DFT results

At the PET-OMat-S (machine-learned potential) level, Fe3Co4Ni5 in Pmmm shows an isotropic shear modulus μ (Hill approximation) of 88.30 GPa, a Young's modulus (Voigt–Reuss–Hill average) of 228.1 GPa and a νH of 0.291.

At the DFT-PBEsol level, a sheet of Ta2SeS3 shows an average distance from each atom to its closest neighbor of 2.476 angstrom, a height difference Δz between the highest and lowest atoms of 3.447 angstrom, a cell length a of 6.642 angstrom, a b-axis lattice constant of 11.55 angstrom, an average distance from S to its 3 nearest neighbors of 2.456 angstrom and an average distance from Se to its 3 nearest neighbors of 2.600 angstrom.

At the DFT-r2SCAN level, the gadolinium monosulfide(110) surface in #225 (3.9 Å thick film) (remark: not the ground state) shows a largest on-site spin moment of 7.195 μB.

At the DFT-PBEsol level, a (110)-cut slab of lutetium monoselenide (≈10 Å thick, Lu → Sc substitution at the outermost Lu sites) shows a work function of 3.13 eV.

According to MACE-MPA-0 (machine-learned potential), the (101) surface of CuO in P42/mmc (5.0 Å film) has a γ_surf of 0.41 J/m^2.

According to rigid-ion Morse (force field), ordered BaZr0.5Ti0.5O3 in #225 has a bulk elastic modulus of 170 GPa.

According to DFT-PBE, In2NAs in #31 (with +2.4% equibiaxial strain parallel to (001) in the ordered crystal's frame) has a cell length a of 3.961 angstrom, a b-axis lattice constant of 7.225 angstrom and a c of 6.243 angstrom.

At the HSE06@PBE level, w-boron nitride in #186 shows a theoretical VBM–CBM gap of 6.58 eV. In the lab, BN (hexagonal (hBN), P63/mmc) shows an optical gap of 5.9 eV (electron energy loss spectroscopy).

At the DFT-PBEsol level, CaYAsS in #123 shows an elastic stiffness constant C33 of 162.7 GPa and an elastic stiffness constant C44 of 38.64 GPa.

According to DFT-PBE, BaTiO3 in Amm2 has a cell length a of 3.971 angstrom, a b-axis lattice constant of 5.782 angstrom, a c of 5.833 angstrom, a ρ of 5.781 g/cc, an average distance from each atom to its closest neighbor of 2.062 angstrom and an average distance from Ba to its 12 nearest neighbors of 2.876 angstrom. Experimentally, it has a = 3.99, b = 5.669, c = 5.682 Å (diffraction, on the paper's own axes). Experimentally, BaTiO3 (P4mm) has a density of 5.9 g/cm³.

According to rev-vdW-DF2, Al4NAs3 in I-42m (remark: doubtful) has a direction-averaged hole mass mh (harmonic mean) of 0.590 m0.

At the DFT-PBE level, tetragonal tungsten silicide shows a near-Fermi-level density of states (DOS, window half-width ≈ 0.4 eV) of 0.131 states/eV per atom.

At the PET-OMAD-S (machine-learned potential) level, Cs4CaPbSn2Br12 in I4/mmm shows a V/N of 38.3 Å^3/atom.

According to DFT-PBEsol, a neutral W-on-Zn antisite in Ba2ZnWO6 in Fm-3m (40-atom cell) has a cell spin magnetic moment of 1.998 μB.

According to rSCAN, the dhcp copper(10-10) surface (8.9 Å thick film) has a work function of 4.75 eV. Experimentally, Cu (phase not stated) has a work function of 4.65 eV (polycrystal or average over low-index faces).

At the DFT-PBEsol level, a two-dimensional (2D) nanosheet of Ge2P2Te in #164 (1L) shows a near-Fermi-level density of states (DOS, window half-width ≈ 0.2 eV) of 0.362 states/eV per atom.

At the DFT-r2SCAN level, the RuRhCoAl3(010) surface in #38 (8.3 Å thick film) shows a near-Fermi-level density of states (DOS, window half-width ≈ 0.2 eV) of 0.545 states/eV per atom.

At the DFT-PBE level, the W2Mo(010) surface in #69 (6.8 Å thick film) shows a work function of 4.80 eV.

At the DFT-PBE level, C_N (next to 6 Hf) in ordered Hf0.6Zr0.4N in #12 (1 of 15 replaced) (remark: doubtful) shows a substitution energy E_sub of 0.93 eV.

According to DFT-PBE, Nb_W in TaWSSe3 in #156 (doped with 11.1% niobium) has a near-Fermi-level density of states (DOS, window half-width ≈ 0.4 eV) of 0.403 states/eV per atom.

According to PET-MAD-S 1.6 (machine-learned potential), the (100) surface of tetragonal WO3 in P4/ncc (7.9 Å film) has a γ_surf of 0.88 J/m^2.

According to PBE+D3, the Lu2InAl2As(010) surface in #38 (8.4 Å thick film) (remark: doubtful: it includes the strain energy of another functional's geometry) has a γ_surf of 0.93 J/m^2.

According to DFT-PBE, the ordered Hg0.5Cd0.5Se0.5Te0.5(11-20) surface in #160 (6.8 Å thick film) has an E_vac − E_CBM of 4.20 eV.

According to DFT-PBE, Zn_In (site 1 of 2) in Rh2O3(III)-type diindium trioxide (1 of 16 replaced) has a cell spin magnetic moment of 1 μB and a largest on-site spin moment of 0.157 μB.